DFT results

NbIr3 (Pm-3m) | r²SCAN | E_f: -0.7 eV/atom
NaSe (P63/mmc) | SevenNet-0 (machine-learned potential) | E_f: -0.8 eV/atom [measured: formation enthalpy -193.9 kJ/mol (reaction calorimetry in liquid ammonia)]
Mo3IrPtAl3 (P3) | PET-OMAD-S (machine-learned potential) | E_f: -0.3 eV/atom
Sr2La4Sn3O2 (I4/mmm) | r2SCAN+rVV10 | E_f: -1.7 eV/atom
MoVSeTe3 (C2/m) | HSE06 (remark: doubtful: it includes the strain energy of another functional's geometry) | E_f: -0.4 eV/atom
Sn2SeSO10 (C2) | HSE06 | E_f: -1.2 eV/atom
Co3Si4 (C2/m) | HSE06 | E_f: -0.1 eV/atom
W3Ag (Immm) | PET-OMat-S (machine-learned potential) | E_f: 0.6 eV/atom
Cd3HgSn2Si2P8 (C2) | PBEsol | E_f: -0.1 eV/atom
Pt3Al (P4/mbm) | HSE06 (remark: doubtful: it includes the strain energy of another functional's geometry) | E_f: -0.9 eV/atom [measured: formation enthalpy -280 kJ/mol (quoted from the de Boer 1988 and Pretorius 1991 compilations)]
SrTaIr2Al (I-4m2) | PET-OMat-S (machine-learned potential) | E_f: -0.6 eV/atom
V5S4 (I4/m) | HSE06 (remark: doubtful: it includes the strain energy of another functional's geometry) | E_f: -1.1 eV/atom
RuIr (I41/amd) | PET-MAD-S 1.6 (machine-learned potential) | E_f: 0.0 eV/atom
Ag5Te2Se (C2/c) | PET-OMAD-S (machine-learned potential) | E_f: 0.0 eV/atom
Ag2CdGeSe2Te2 (Fmm2) | PBEsol | E_f: -0.2 eV/atom
Tl2PtCl4Br2 (I4/mmm) | r²SCAN | E_f: -0.9 eV/atom
Y2SiSe (R-3m) | HSE06 (remark: doubtful: it includes the strain energy of another functional's geometry) | E_f: -1.5 eV/atom
V4Ru4Ir5 (I4/m) | r²SCAN | E_f: -0.4 eV/atom
BiIn2SbTe6 (Pm), 2D sheet, 1 layer thick | MACE-MPA-0 (machine-learned potential) (remark: doubtful: it includes the strain energy of another functional's geometry) | E_f: -0.2 eV/atom
Hf5Fe4Cu (P4/mmm) | PET-OMat-S (machine-learned potential) | E_f: -0.3 eV/atom
TiV2 (P63/mmc) | r²SCAN | E_f: 0.1 eV/atom
MgLaCuZn (F-43m) | r²SCAN | E_f: -0.2 eV/atom
HfPt2S3Se3 (Cm), sheet, 1 layer | vdW-DF-C09 (remark: doubtful: it includes the strain energy of another functional's geometry) | E_f: -0.6 eV/atom
CaFAt (P4/nmm), 2D sheet, 1 layer thick | LDA (remark: doubtful: it includes the strain energy of another functional's geometry) | E_f: -2.9 eV/atom